DFT results

At the DFT-PBEsol level, Ta4OsRu3 (space group C2) shows a calculated electronic band gap of 0.0 eV.
According to hybrid DFT (HSE06), a slab model of the (101) surface of Au$_{2}$SiTe$_{4}$ (about 10 Å thick (on the ordered crystal's own axes)) has a calculated electronic band gap of 0.0 eV.
At the HISS level, MgTaIrZn(110) (space group No. 216) (17.7 Å film) shows a calculated electronic band gap of 0.0 eV.
At the rev-vdW-DF2 level, TaS2 (space group Cmcm) shows a calculated electronic band gap of 0.0 eV.
At the r2SCAN+D3(BJ) level, a sheet of Po2Bi2S (space group R-3m) (2 layers) shows a calculated electronic band gap of 0.6 eV.
At the DFT (LDA) level, the (110) surface of BaCd (space group Pm-3m) (14.7 Å film) shows a calculated electronic band gap of 0.0 eV.
According to hybrid DFT (HSE06), the (100) surface of PdAuSn6Sb2 (space group C2) (5.8 Å film) has a calculated electronic band gap of 0.0 eV.
At the hybrid DFT (HSE06) level, Ti$_{3}$Mo$_{2}$Pt (space group No. 65) shows a calculated electronic band gap of 0.0 eV.
At the HISS level, Pd$_{4}$Cd$_{4}$Bi (space group No. 12) shows a calculated electronic band gap of 0.0 eV.
According to PBEsol+DMFT, a slab model of the (0001) surface of Y$_{4}$Ru$_{2}$Ag (about 8 Å thick (on the ordered crystal's own axes), with La for the outermost Y) has a calculated electronic band gap of 0.0 eV.
At the hybrid DFT (HSE06) level, Be2SnSiSb2As2 (space group P1, No. 1) shows a calculated electronic band gap of 0.7 eV.
At the hybrid DFT (HSE06) level, Co$_{3}$Al$_{4}$(0001) (space group No. 166) (12.8 Å film) shows a calculated electronic band gap of 0.0 eV.
At the DFT-PBEsol level, Sr$_{2}$YCu$_{3}$O$_{6}$(101) (space group No. 123) (7.1 Å film) shows a calculated electronic band gap of 0.0 eV.
According to OFR2, CuInO$_{3}$ (space group No. 160) has a calculated electronic band gap of 0.0 eV.
According to hybrid DFT (HSE06), a slab model of the (100) surface of HfZrCoAs (about 10 Å thick (on the ordered crystal's own axes), with P for the outermost As) has a calculated electronic band gap of 0.0 eV.
According to TASK, YPdAs (space group No. 186) has a calculated electronic band gap of 0.0 eV.
At the HISS level, CaRh$_{2}$GaSi(100) (space group No. 129) (6.2 Å film) shows a calculated electronic band gap of 0.0 eV.
At the hybrid DFT (HSE06) level, Tl$_{2}$MnGeCl$_{6}$ (space group No. 148) (remark: not the ground state) shows a calculated electronic band gap of 3.0 eV.
At the HSEsol level, KTlO (space group C2/m) shows a calculated electronic band gap of 1.8 eV.
At the hybrid DFT (HSE06) level, YAgCuIn (space group No. 216) shows a calculated electronic band gap of 0.0 eV.
According to hybrid DFT (HSE06), Sc$_{4}$Ag$_{2}$ZnCd (space group No. 12) has a calculated electronic band gap of 0.0 eV.
According to hybrid DFT (HSE06), a slab model of the (100) surface of strontium tellurate (about 8 Å thick, with S for the outermost O) has a calculated electronic band gap of 0.3 eV.
At the hybrid DFT (HSE06) level, CsPb$_{2}$Cl$_{5}$(100) (space group No. 71) (10.8 Å film) shows a calculated electronic band gap of 4.2 eV. In the lab, bulk CsPb2Cl5 (I4/mcm) shows an optical gap of 4.46 eV (powder, diffuse reflectance onset).
According to DFT-PBEsol, Hf$_{3}$Co$_{2}$NiSi$_{3}$(11$\bar{2}$0) (space group No. 156) (7.9 Å film) has a calculated electronic band gap of 0.0 eV.